DFT results

Compound	Space group	Functional	Result	experiment
tetragonal V2Ni9Pt	P4/mmm, tetragonal	r²SCAN	ε_1 at 633 nm -12; ε_2 at 633 nm 42	-
monoclinic SrAl2SiS6	C2/c, monoclinic	r2SCAN+rVV10	Bader partial charge averaged over Sr sites 1.60 e; Bader partial charge averaged over Al sites 2.36 e; Bader partial charge averaged over Si sites 2.68 e; Bader partial charge averaged over S sites -1.50 e	-
monoclinic C17H12N2O3	Cc, monoclinic	r2SCAN+rVV10	ΔE(VB1–VB2) 0.00 eV	-
Zr2CP	P63/mmc	r²SCAN	principal EFG component V_zz at the Zr site -2.03 ×10²¹ V/m²; EFG asymmetry parameter η at the Zr site 0.00; size of the Zr NMR quadrupolar coupling C_Q 8.66 MHz; highest-frequency Zr NQR line 2.60 MHz; principal EFG component V_zz at the C site 0.25 ×10²¹ V/m²; EFG asymmetry parameter η at the C site 0.00	-
tetragonal Mn4Rh5Zn	P4/mmm, tetragonal	r²SCAN	average volume per atom 13.7 A^3/atom	-
orthorhombic Mg8Au3Bi2	Cmmm, orthorhombic	r²SCAN	ε_1 at 633 nm 0.71; ε_2 at 633 nm 21	-
tetragonal Ti5Mo4In	P4/mmm, tetragonal	r²SCAN	principal EFG component V_zz at the In site -7.60 ×10²¹ V/m²; EFG asymmetry parameter η at the In site 0.00; size of the In NMR quadrupolar coupling C_Q 142 MHz; highest-frequency In NQR line 23.7 MHz	-
tetragonal BiOBr	P4/nmm	r2SCAN+rVV10 shifted to the HSE06 gap	refractive index n (λ → ∞) 2.44; ε_∞ 5.95; refractive index n (λ = 589 nm) 2.56; long-wavelength refractive-index anisotropy 0.204; birefringence at 589 nm 0.235; Abbe coefficient 17	BiOBr (layered BiOBr, P4/nmm): refractive index 2.2 (nanostructure, at 1550 nm, in the basal plane, spectral ellipsometry)
cubic La7Sb	Fm-3m, cubic	r²SCAN	ε_1 at 633 nm -15; ε_2 at 633 nm 18	-
tetragonal LiGa3I4	I4/mmm, tetragonal	r2SCAN+rVV10	average volume per atom 32.7 A^3/atom	-
TlSrGaF6	P312	r²SCAN	E_f -3.09 eV/atom	-
cubic VCoRuSn	F-43m, cubic	r2SCAN with spin–orbit coupling	spin magnetization μ₀M 0.41 T	-
Rb2SBr6	Fm-3m	r2SCAN+rVV10	theoretical direct gap E_g^dir 1.86 eV	-
CaMgZnF6	P-31c	r²SCAN	bulk modulus B_0 83 GPa	-
monoclinic La2ZnAl2	C2/m, monoclinic	r²SCAN	G 30.3 GPa; Young's modulus (Y) 76.3 GPa; ν 0.26; ρ 5.15 g/cm3; bulk modulus (K) 52.3 GPa; universal anisotropic index 0.95	-
orthorhombic CaNiMnO(PO4)2	Pnma, orthorhombic	HSE	max. abs. magnetic moment per Mn atom (within atomic spheres) 2.39 Bohr magnetons; max. abs. magnetic moment per Ni atom (within atomic spheres) 1.72 Bohr magnetons	-
orthorhombic FrSiH3	Pnma, orthorhombic	r2SCAN shifted to the HSE06 gap	lowest photon energy with direct absorption coefficient α_dir ≥ 1 μm⁻¹ 2.97 eV; theoretical absorption onset energy minus bandgap 0.08 eV; lowest photon energy with direct absorption coefficient α_dir ≥ 10 μm⁻¹ 3.45 eV; direct contribution to the absorption coefficient at 589 nm 0.00 per μm; limiting efficiency of a 0.5-micrometre-thick solar cell based on the direct absorption spectrum 4.8 %	-
Au3ScO6	P-1	r²SCAN	effective mass of electrons at an angle of 7° to [1−10] 0.98 mₑ; electron effective mass in a direction tilted 7 degrees from the perpendicular to the ab plane 3.4 mₑ; effective mass of electrons at an angle of 14° to [110] 24 mₑ	-
Hf3Zn2Al4	C2/m	r²SCAN	dip position in the reflection spectrum 510 nm; reflectivity at the dip wavelength 46 %	-
tetragonal LaTiTaIr2	I-4m2, tetragonal	r²SCAN	average interband ε₂ between 800 and 2500 nm 26	-
Ag2FeSbO6	P21/c	r2SCAN+U shifted to the HSE06 gap	RI at 589 nm (5° from the c axis) 2.73; n(589 nm) nearly ⊥ bc 2.73; real part of the refractive index for E ∥ b at 589 nm 3.37	-
rhombohedral LaPt2Cu	R-3m, rhombohedral	r²SCAN	L* 80; CIELAB a* -5; b* 7; CIELAB chroma C* 8	-
tetragonal K2TeCl4	I4/mmm, tetragonal	r2SCAN+rVV10	average volume per atom 29.8 A^3/atom	-
monoclinic CeMo2SbO9	C2/c, monoclinic	HSE	max. abs. magnetic moment per Ce atom (within atomic spheres) 0.95 Bohr magnetons	-